AlB2N2P [Imm2], (100) surface, 3.8 Å film | GGA-PBEsol | near-Fermi-level density of states (DOS, window half-width ≈ 0.2 eV) 0.379 states/eV per atom
CuGaS2 [R-3m], Hg substituting for Ga, 1 in 7 | vdW-DF (remark: doubtful: it includes the strain energy of another functional's geometry) | substitution energy E_sub 1.16 eV
copper chromium sulfide CuCrS₂ [R3m, #160] | LDA | max. atomic spin moment ms 3.174 μ_B; vs observed: ordered moment 2.37 μB (for Cr, by neutron diffraction)
MgZn3O4 [P3m1] | HSE06@PBE | theoretical max. energy gap near EF 3.013 eV | theoretical electronic gap between occupied and empty levels 3.013 eV; vs observed: Mg0.25Zn0.75O (alloy, wurtzite, P63mc): band gap 3.8 eV (film, 300 K, optical absorption)
cadmium chloride CdCl₂, point defect In(Cd) in a sheet, doped with 14.3% indium | HSE06@PBE (remark: doubtful) | net spin magnetisation per cell 1 μ_B | max. atomic spin moment ms 0.274 μ_B
indium aluminum nitride InAlN₂ [Cm, #8], point defect Si(N) (next to 3 Al and 1 In), at a (10-10) biaxial strain of +1% (ordered structure's axes), site fraction 1/16 | GGA-PBEsol | net spin magnetisation per cell 0.998 μ_B | max. atomic spin moment ms 0.172 μ_B
antiperovskite Na₃OBr, point defect S(Br), doped with 25% sulfur | PBE0 | theoretical max. energy gap near EF 2.818 eV | theoretical electronic gap between occupied and empty levels 0.000 eV | net spin magnetisation per cell 1 μ_B | max. atomic spin moment ms 0.238 μ_B
hafnium zirconium nitride Hf₅ZrN₆ [P2/m, #10], neutral point defect v(Hf) (site 1 of 3), 24 atoms per supercell | GGA-PBEsol | near-Fermi-level density of states (DOS, window half-width ≈ 0.4 eV) 0.249 states/eV per atom
Na3LiCl4 [Pm-3m] | PBE+D3(BJ) | average volume per atom 20.4 A^3/atom
zincblende HgTe (110), 11.5 Å thick | GGA-PBE | theoretical electronic band gap 0.50 eV; vs observed: bulk HgTe (F-43m): band gap 0 eV (a semimetal, at an unstated temperature)
alpha-AuTi₃ [Pm-3m, #221] | GGA-PBEsol | lattice constant a 4.017 Å | density 8.723 g cm⁻³ | mean nearest-neighbour (NN) spacing 2.841 Å | smallest interatomic separation 2.841 Å; vs observed: a = 4.147 Å (diffraction)
VMo2NbO8 [Pmmm] | GGA-PBE (remark: doubtful) | near-Fermi-level density of states (DOS, window half-width ≈ 0.4 eV) 0.576 states/eV per atom
Ni₆Ge₂P (10-10) [P-62m, #189], 5.3 Å thick | MACE-MPA-0 (machine-learned potential) | surface energy per unit area 1.61 J/m2
α-SnO [P4/nmm, #129], free-standing 2D crystal, 4L | LDA | electron affinity (EA) 4.25 eV; vs observed: SnO (P4/nmm): electron affinity 3.8 eV (printed film about 4 nm thick, UPS)
TiAl3O6 [R3], neutral Al vacancy (site 3 of 3), 40-atom cell | r2SCAN+D3(BJ) | net spin magnetisation per cell 1 μ_B | max. atomic spin moment ms 0.355 μ_B
RhCo intermetallic, film, in (001) orientation,, t_film ≈ 8 Å, surface ∥ parent {10-11}_hex, Pt replacing the outermost Co | LDA | theoretical electronic band gap 0.00 eV